formula	space group	case	functional	mean atomic volume [Å³ per atom]	observed
monoclinic HfTiGe₂Si₂	C2	-	GGA-PBE	16.2	-
cubic SrTiO₃	Pm3̄m	P = 7.5 GPa	PW91	11.7	SrTiO3 (Pm-3m) at ambient pressure: volume = 11.85 Å³/atom (diffraction)
rhombohedral Hf₂Si₄C₅	R3̄m	-	rVV10	12.0	-
tetragonal Ta₂Cu	P4/mmm	-	revPBE	18.3	-
ZrSn3Se8	R-3m	-	DFT-LDA	25.3	-
orthorhombic Pt₂NiSb₂	Ibam	-	GGA-PBE	18.1	-
orthorhombic Cu₂CdSnTe₂S₂	Fmm2	+3% isotropic strain within the (001) plane	r2SCAN meta-GGA	26.0	-
cubic Li₄OS	P4̄3m	-	r2SCAN meta-GGA	17.1	-